Within GGA-PBEsol, NbS [I4₁md] is found to have a lowest q = 0 optical phonon frequency ν_opt (minus sign if imaginary) of 161.6 cm⁻¹, a ρ_ph(300 K) in the ab plane of 25.39 μΩ cm, a phonon contribution to the c-axis resistivity at room temperature of 47.32 μΩ cm, an e-ph coupling constant of 0.677 and an electronic MFP λ_e (T = 300 K) of 3.861 nm. Gd₅In [P4/mmm] was studied in r²SCAN (remark: doubtful: it relaxed to a cell whose proportions differ from the given one's by over 8%), where its lowest q = 0 optical phonon frequency ν_opt (minus sign if imaginary) equals 52.53 cm⁻¹. Ti₃MoGe₂ [P4/mmm] was studied in GGA-PBEsol, where its lowest q = 0 optical phonon frequency ν_opt (minus sign if imaginary) equals 89.85 cm⁻¹. Within r²SCAN, TaNbRu4Co2 [I4/mmm] is found to have a lowest q = 0 optical phonon frequency ν_opt (minus sign if imaginary) of 73.35 cm⁻¹. Within HSE, Nb₄Mn [I4/m] is found to have a lowest q = 0 optical phonon frequency ν_opt (minus sign if imaginary) of 150.5 cm⁻¹. Experimentally, unstrained Li2O (Fm-3m) has an electronic permittivity of 2.68 (infrared reflectivity). Experimentally, unstrained Li2O (antifluorite (C1), Fm-3m) has a refractive index of 1.644 (at 589 nm). Within r²SCAN+D3(BJ), antifluorite Li₂O (+4.5% shear, axes [001] and [110]) is found to have a lowest q = 0 optical phonon frequency ν_opt (minus sign if imaginary) of 447.1 cm⁻¹, an average ε_∞ of 2.733 and a n_∞ (orientational average) of 1.653. Within MACE-MPA-0 (machine-learned potential), Ge4MgSSe4 [R3m] is found to have a lowest q = 0 optical phonon frequency ν_opt (minus sign if imaginary) of 40.58 cm⁻¹. La₂AgAu [R-3m] was studied in HSE, where its lowest q = 0 optical phonon frequency ν_opt (minus sign if imaginary) equals 33.74 cm⁻¹. Within HSE12, Co₃CuN [Pm-3m] is found to have a lowest q = 0 optical phonon frequency ν_opt (minus sign if imaginary) of 164.5 cm⁻¹. Within PET-OMat-S (machine-learned potential), TiCuZnAl [Pmmm] (keeping the TiAuZnAl lattice) is found to have a lowest q = 0 optical phonon frequency ν_opt (minus sign if imaginary) of 93.36 cm⁻¹. LaPO₃ [R3m] was studied in PET-OMAD-S (machine-learned potential), where its lowest q = 0 optical phonon frequency ν_opt (minus sign if imaginary) equals 149.0 cm⁻¹. Within GGA-PBEsol, Gd₂Ru₃Pt [R-3m] is found to have a lowest q = 0 optical phonon frequency ν_opt (minus sign if imaginary) of 87.20 cm⁻¹.